Computed values

crystal & space group & system & method & remark & result & observed \\
\hline
PtSeO₄ & Cmcm & on the lattice of NiSeO4 & r²SCAN+rVV10 & - & calculated bandgap 0.85 eV & - \\
SrP₃ & C2/m & at 2 GPa & r2SCAN & - & unit-cell edge length a 9.127 Å; b lattice parameter 7.256 Å; cell parameter along the c axis 5.648 Å; density ρ 3.492 g/cm³; mean NN distance 2.388 Å; shortest Sr–neighbor distance in the first coordination shell 3.012 Å & SrP3 (C2/m): a = 9.199 Å (quoted crystal data, on the paper's own axes) \\
Ti₃VO₈ & Immm & - & PBEsol & - & net spin moment 0.08 Bohr magnetons per atom & - \\
In₂SiO & I-42d & - & PBEsol & - & calculated bandgap 0.00 eV & - \\
NbS₂ & P6₃/mmc & -3% uniaxial strain along [11-20], other dimensions held & r²SCAN+D3(BJ) & - & mean NN distance 2.456 Å; shortest S–neighbor distance in the first coordination shell 2.454 Å; distance from S to its farthest first-shell neighbor 2.473 Å & - \\
Mg₅STe₄ & Imm2 & - & LDA & - & calculated bandgap 1.75 eV & - \\
Co₂CuIn₂ & I4/mmm & +1.2% uniaxial strain along [100] & r2SCAN & - & net spin moment 0.69 Bohr magnetons per atom & - \\
Cu3TaS3Te & R3m & -1% uniaxial strain along [1-100] & HSE06 & - & calculated bandgap 2.48 eV & - \\
RuAsSe & P21 & - & GLLB-SC & - & hole effective mass mh* harmonically averaged over directions 0.819 mₑ & - \\
MgPd₄O₈ & R-3m & - & PBEsol & - & V/N 12.4 Å^3/atom & - \\
Mg₂RhAl₃ & R-3m & at 10 GPa & PBEsol & - & elastic constant C33 293.6 GPa; elastic constant C44 87.08 GPa; isotropic Poisson ratio (VRH) 0.253; speed of sound (longitudinal, polycrystalline) 7.646 km s⁻¹; polycrystalline transverse sound velocity 4.398 km s⁻¹; Debye temperature derived from elastic moduli 586.8 K & - \\
W₂S₂SeTe & P3m1 & -3% biaxial strain in the (0001) plane, other dimensions held & GW (G₀W₀@LDA) & - & calculated bandgap 1.24 eV & - \\
A15 Nb₃Sn & Pm-3n & +2.4% uniaxial strain along [001], other dimensions held & MS-PBEl & - & electronic density of states near the Fermi level (within about 0.2 eV) 1.266 states/eV per atom & - \\
chalcopyrite CuInTe₂ & - & - & PBEsol0 & - & calculated bandgap 1.45 eV & band gap = 0.95 eV \\
SnO & Pca2₁ & +1.5% uniaxial strain along [100] & SCAN+rVV10 & - & calculated bandgap 1.81 eV & unstrained SnO (P4/nmm): band gap = 0.7 eV (indirect, optical absorption) \\
C4Cl3CoO4Si & R3 & at 4.5 GPa & r²SCAN+D3(BJ) & - & calculated bandgap 4.16 eV & - \\
Sc₄AsTe₃ & Cmmm & - & PET-OMAD-S (machine-learned potential) & - & Hill shear modulus 41.48 GPa; E_Hill 104.5 GPa; isotropic Poisson ratio (VRH) 0.259; speed of sound (longitudinal, polycrystalline) 4.732 km s⁻¹; polycrystalline transverse sound velocity 2.699 km s⁻¹; Debye temperature derived from elastic moduli 312.9 K & - \\
Fe₅In & Cmmm & - & vdW-DF-cx & - & net spin moment 1.95 Bohr magnetons per atom & - \\
WV₂C & Cmcm & - & PBEsol & - & electronic density of states near the Fermi level (within about 0.2 eV) 0.504 states/eV per atom & - \\
C2H10N2O5 & P21212 & at 4 GPa & PET-MAD-S 1.6+D3(BJ) (machine-learned potential) & - & V/N 7.0 Å^3/atom & C2H10N2O5 (P21212) at ambient pressure: volume = 8.30 Å³/atom (diffraction) \\
Co₂PtGaGe & Amm2 & at 6 GPa & MS-PBEl & - & electronic density of states near the Fermi level (within about 0.4 eV) 0.632 states/eV per atom; highest spin moment of any atom 1.701 Bohr magnetons & - \\
YLuAl₂O₆ & P-3m1 & +2% uniaxial strain along [1-100], other dimensions held & PBEsol & - & hole effective mass mh* harmonically averaged over directions 1.209 mₑ; strain energy 3.494 meV atom⁻¹; uniaxial stress (tension positive) 5.213 GPa & - \\
C₁₀H₆Tl₂F₄N₄ & C2/m & at 2 GPa & HSE06+D3(BJ) & without LO-TO splitting & highest-frequency Γ mode without LO–TO splitting 3323 cm⁻¹ & - \\
MoCu₄ & I4/m & - & r2SCAN & - & V/N 12.4 Å^3/atom & - \\